Hf4SO7 (P1)
functional: PBE
remark: doubtful: it includes the strain energy of another functional's geometry
formation energy: -3.14 eV per atom

SrRuSe3 (Imma)
functional: HSE06
computed band gap: 0.00 eV

potassium niobate (R-3)
functional: HSE06@PBE
computed smallest direct gap: 6.094 eV

KHgAs (P6_3/mmc)
functional: MS2
remark: doubtful: it includes the strain energy of another functional's geometry
formation energy: -0.39 eV per atom

rock-salt titanium carbide (Fm-3m)
functional: PBEsol
density of states within about 0.4 eV of the Fermi level: 0.161 states/eV per atom

Sc2CO (P-6m2)
functional: PBEsol
formation energy: -1.90 eV per atom

K2TaNbO6 (P4/mmm)
functional: r²SCAN+rVV10
remark: doubtful: it includes the strain energy of another functional's geometry
formation energy: -2.94 eV per atom

Sb2Pb2O7 (Fd-3m)
functional: PBE
computed band gap: 0.00 eV

SnGe11 (P3m1)
functional: PET-MAD-S 1.6 (machine-learned potential)
bulk modulus: 57 GPa

YNbSi2 (Pmn2_1)
functional: PET-MAD-S 1.6 (machine-learned potential)
shear modulus (Hill average): 78.29 GPa
Young's modulus (Hill average): 192.2 GPa

Ca2CuO2Cl2 (I4/mmm)
functional: PBEsol
volume: 15.6 Å³ per atom
lab value: volume 15.99 Å³/atom (diffraction)

BaPbTi2O6 (Pmm2)
functional: PBE
volume: 14.0 Å³ per atom